{"compound": "NbTaN2", "space_group": "Imm2", "system": "(3,3) superlattice", "method": "DFT (PBE)", "direction-averaged hole mass mh (harmonic mean) [m_0]": 0.197}
{"compound": "PtNiFe6", "space_group": "P4/mmm", "system": "(1,1) superlattice", "method": "PET-OMat-S (machine-learned potential)", "remark": "doubtful: it relaxed to a cell whose proportions differ from the given one's by over 8%", "B0 [GPa]": 135}
{"compound": "NbTaZr2C2N2", "space_group": "Pm", "system": "(1,1) superlattice", "method": "PET-OMat-S (machine-learned potential)", "ΔEf [eV per atom]": -1.13}
{"compound": "Hg2Cd2S3Se", "space_group": "Pmm2", "system": "(2,2) superlattice", "method": "DFT (PBE)", "mean interatomic distance between mercury and its 4 nearest neighbouring atoms [Å]": 2.625}
{"compound": "ZnGeAsP", "space_group": "I212121", "system": "(1,1) superlattice", "method": "DFT (r2SCAN)", "remark": "doubtful", "electron effective mass [m_0]": 0.21}
{"compound": "InGaAl2O6", "space_group": "Pm", "system": "2 + 2 superlattice", "method": "SevenNet-0 (machine-learned potential)", "cell volume per atom [Å3/atom]": 11.1}
{"compound": "Ag2CuIn", "space_group": "Pmm2", "method": "DFT (PBE)", "ΔEf [eV per atom]": 0.07}
{"compound": "TlLuPI", "system": "ultrathin sheet", "method": "hybrid DFT (HSE06)", "calculated direct band gap [eV]": 3.412}
{"compound": "hexagonal GaP", "method": "PET-OMat-S (machine-learned potential)", "cell volume per atom [Å3/atom]": 20.9, "experiment": "GaP (F-43m): volume 20.24 Å³/atom (diffraction)"}
{"compound": "SrCaCo2O4", "space_group": "P4/mmm", "system": "2 + 2 superlattice", "method": "BLYP", "net spin moment [Bohr magnetons per atom]": 0.55}
{"compound": "Bi2SeTe2", "system": "ultrathin sheet", "method": "PBE+D3(BJ)", "a [Å]": 4.262, "mean nearest-neighbour (NN) spacing [Å]": 3.047, "thickness excluding van der Waals radii [Å]": 7.271}
{"compound": "Ag2In5Sn", "space_group": "P4mm", "method": "WC", "DOS within ~0.4 eV of EF [states/eV per atom]": 0.399}
{"compound": "HfSTe", "system": "sheet, two layers, turned 180°, Te over Te", "method": "DFT (PBE)", "remark": "doubtful", "workfunction [eV]": 4.78}
{"compound": "GaBP2O8", "space_group": "P-4", "system": "1 + 1 superlattice", "method": "SevenNet-0+D3(BJ) (machine-learned potential)", "B0 [GPa]": 42}
{"compound": "PbAlAu2O4", "space_group": "P-6m2", "system": "(2,2) superlattice", "method": "DFT (PBE)", "ΔEf [eV per atom]": -1.01}
{"compound": "Ru4NbTaTi2", "space_group": "P4/mmm", "system": "(2,2) superlattice", "method": "DFT (PBEsol)", "DOS within ~0.4 eV of EF [states/eV per atom]": 0.715}